First-principles data

Crystal  Symmetry  Case  lab value  Theory  Result
Co4P6N12S  I-43m  -  -  r²SCAN  net magnetization 0.00 μB per atom
TiMoRu2P2  P21/m  (100) surface  -  PET-MAD  E_ads(N2, molecular) (MLIP energies and geometries) -1.23 eV
ThOSe  P4/nmm  -  -  r2SCAN+D4  net magnetization 0.00 μB per atom
TiTeSe  P3m1  -  -  rev-vdW-DF2  net magnetization 0.00 μB per atom
surface of H3C–Si–Si–NH2 dimers strained by +2%  -  -  -  r2SCAN ΔSCF with a full core hole  2p core-level shift (CLS) of the left silicon atom 0.22 eV; right-atom Si 2p core level shift 0.55 eV
AcCu  Pnma  -  -  r²SCAN  net magnetization 0.00 μB per atom
BP with Be impurities at 10^18.43 cm⁻³, grown at 1100 °C under conditions corresponding to 0.5 on a scale from anion-poor (0) to anion-rich (1)  -  -  -  VASP (PBEsol with hybrid band edges)  log10 of the hole concentration in cm⁻³ 18.16; solid solubility as log10(atoms/cm³) 18.90; supersaturation Δμ -0.250 eV
LiSbO3  Fddd  -  LiSbO3 (Pnna): volume 10.78 Å³/atom (diffraction)  r²SCAN  atomic volume 11.6 Å3/atom
CoSn2  I4/mcm  -  volume 18.42 Å³/atom (diffraction)  r²SCAN  atomic volume 18.0 Å3/atom
CuAlO₂ co-doped with 10^20.3 cm⁻³ Mg and 10^16 cm⁻³ Ag and grown at 1100 °C with an anion share of 1 and a Cu share of 0.9  -  -  -  Ours   (r2SCAN)  log10 of the hole concentration in cm⁻³ 19.46; compensating charge density (log10 of the value in cm⁻³) 14.6; supersaturation Δμ -0.563 eV
barium lutetium indium selenide (BaLuInSe4)  Pnma  -  -  r2SCAN+rVV10  atomic volume 27.1 Å3/atom
samarium cobalt silicide (SmCoSi2)  Cmcm  -  -  r²SCAN  density 6.61 g/cm³; decomposition energy ΔEd (compound minus competing phases) 6 meV per atom; density of states at the Fermi energy 0.46 per eV per atom